Calculated properties

rhombohedral Cd1 I2 (R-3m, rhombohedral) / DFT (LDA) / volume: 34.5 A^3/atom; vs observed: Cd1 I2 (P3m1): volume = 35.47 Å³/atom (diffraction)
tetragonal Hg1 Ta5 (P4/mmm, tetragonal) / MACE-MPA-0 (machine-learned potential) / lowest optical phonon frequency at Γ (imaginary shown as negative): 28.21 cm^-1
orthorhombic Ag1 B4 Ba2 Ir2 Rh1 (C222, orthorhombic) / DFT-r2SCAN / mass per unit volume: 8.492 g/cm³ / average distance from each atom to its closest neighbor: 2.346 angstrom / unit cell dimension a: 5.502 angstrom / cell parameter along the b axis: 11.80 angstrom / cell length c: 5.500 angstrom / average Ag-site bond length (4 nearest neighbors): 2.262 angstrom
trigonal C6 Si3 Ta2 Ti1 (P3m1, trigonal), [0001], [11-20] shear strain component = +3.6% / DFT-PBEsol / lowest optical phonon frequency at Γ (imaginary shown as negative): 39.91 cm^-1
rhombohedral Bi2 Cd1 Hf1 O6 (R3, rhombohedral) / DFT-PBEsol (remark: doubtful) / harmonic average of the effective mass of holes over crystal directions: 2.234 mₑ
cubic In4 P1 Te3 (Pm-3m, cubic) / PET-OMAD-S (machine-learned potential) (remark: doubtful: the cell and its end members may not have kept one structure) / InTe–InP mixing energy (Fm-3m endmembers as reference): 70.24 meV/atom
ZrRu2Si (Fm-3m), -3% uniaxial strain along [001] / LC-ωPBE / theoretical minimum direct band gap: 4.798 eV
orthorhombic Au3 Pd1 (Fmmm, orthorhombic) / vdW-DF-cx / average DOS within approximately ±0.4 eV of the Fermi level: 0.321 states/eV per atom
SeO2 (P42/mbc), -1% biaxial strain in the (001) plane / vdW-DF-cx / theoretical energy gap: 3.53 eV
orthorhombic Ge2 Si1 (Imm2, orthorhombic) / DFT-HSE06 / formation energy per atom: 0.01 eV atom⁻¹
tetragonal Ca1 Cr1 Mn1 P2 (I-4m2, tetragonal) / MACE-MPA-0 (machine-learned potential) (remark: doubtful: it relaxed to a cell whose proportions differ from the given one's by over 8%; without LO-TO splitting) / ω_max(Γ): 308 cm^-1
V2O (P-3m1) / DFT-HSE06 / volume: 10.2 A^3/atom
triclinic Cl6 Pd1 S2 (P-1, triclinic), at 3 GPa / rVV10 / lowest optical phonon frequency at Γ (imaginary shown as negative): 65.16 cm^-1
ScZrRuFe (F-43m) / PET-OMat-S (machine-learned potential) / bulk elastic modulus: 141 GPa
monoclinic Mg1 Se4 Zn3 (Pm, monoclinic) / vdW-DF2 / volume: 26.2 A^3/atom
rhombohedral Cd3 Mg2 Te5 (R3m, rhombohedral), -2% (10-10) biaxial strain / DFT-HSE06 / theoretical minimum direct band gap: 1.966 eV / strain-induced change in total energy: 5.253 meV/atom / average of the two in-plane principal stresses (tension taken as positive): -1.216 GPa; vs observed: Cd0.6Mg0.4Te (alloy, F-43m): band gap = 2.35 eV (film, 5 K)
cubic Al1 Ni2 Ti1 (Fm-3m, cubic) / PET-OMat-S (machine-learned potential) (remark: without LO-TO splitting) / ω_max(Γ): 316 cm^-1
tetragonal Au4 Ba1 O4 Sr1 (I-4m2, tetragonal) / DFT-r2SCAN / formation energy per atom: -1.25 eV atom⁻¹
FeCoNi (I4mm) / DFT-r2SCAN / formation energy per atom: -0.05 eV atom⁻¹
trigonal Ba1 Bi1 Mg2 Sb1 (P3m1, trigonal) / PET-OMAD-S (machine-learned potential) / bulk elastic modulus: 36 GPa
Na3H2At (I4/mmm), +1% biaxial strain in the (001) plane / r²SCAN+rVV10 / volume: 20.9 A^3/atom
SnZr3STe7 (P3m1) / SCAN+rVV10 / formation energy per atom: -0.83 eV atom⁻¹
In3GaAlP5 (Cm) / DFT-r2SCAN / formation energy per atom: -0.47 eV atom⁻¹
cubic Al1 F6 Y1 (Fm-3m, cubic), -3% (001) biaxial strain / mBEEF / strain-induced change in total energy: 27.67 meV/atom / average of the two in-plane principal stresses (tension taken as positive): -9.774 GPa